DFT results

DFT-PBEsol predicts that B2 CsCl has an a-axis lattice constant of 4.071 Å, a crystallographic density Dx of 4.143 g cm⁻³, an average distance from each atom to its closest neighbor of 3.526 Å, a minimum distance from Cl to its nearest neighbors of 3.526 Å and a maximum first-shell Cl–neighbour separation r_max of 3.526 Å. In the lab, it shows a = 4.123 Å (CsCl type, 298 K) and a density of 3.988 g/cm³ (single crystal, 298 K).

PBE+U gives CuFeMnO4 (space group #63) an a-axis lattice constant of 5.649 Å, a b-axis length of 8.824 Å and a lattice parameter c of 6.229 Å.

DFT-PBEsol predicts that AgAsO2 (space group #5) (uniaxial strain ∥ [001]: +1.5%) has an a-axis lattice constant of 9.271 Å, a b-axis length of 4.431 Å, a lattice parameter c of 6.796 Å, a crystallographic density Dx of 5.466 g cm⁻³, an average distance from each atom to its closest neighbor of 1.899 Å and a minimum distance from Ag to its nearest neighbors of 2.295 Å.

DFT-PBE predicts that rock-salt TiN has an a-axis lattice constant of 4.247 Å, a crystallographic density Dx of 5.364 g cm⁻³, an average distance from each atom to its closest neighbor of 2.124 Å, a minimum distance from Ti to its nearest neighbors of 2.124 Å and a maximum first-shell Ti–neighbour separation r_max of 2.124 Å. Experimentally, it has a = 4.242 Å (fcc rocksalt, ceramic, X-ray diffraction) and a density of 5.43 g/cm³ (theoretical density).

DFT-PBEsol predicts that Sc3GaN4 (space group #166) (-2.4% isotropic strain within the (0001) plane) has an a-axis lattice constant of 3.062 Å, a lattice parameter c of 30.60 Å, a crystallographic density Dx of 5.226 g cm⁻³, an average distance from each atom to its closest neighbor of 2.170 Å, a minimum distance from Sc to its nearest neighbors of 2.187 Å and a maximum first-shell Sc–neighbour separation r_max of 2.203 Å.

PBE+U predicts that Rb2MnSe2O6 (space group #166) has an a-axis lattice constant of 5.761 Å and a lattice parameter c of 19.93 Å.

DFT-PBE gives a two-dimensional crystal of ZrTiSe4 an a-axis lattice constant of 3.675 Å, a b-axis length of 6.368 Å, an average distance from each atom to its closest neighbor of 2.606 Å, a thickness between the outermost atoms of 3.180 Å, a minimum distance from Zr to its nearest neighbors of 2.684 Å and a maximum first-shell Zr–neighbour separation r_max of 2.684 Å.

PBE+U predicts that GdCrB4 (space group Pbam) has an a-axis lattice constant of 5.973 Å, a b-axis length of 11.54 Å and a lattice parameter c of 3.478 Å.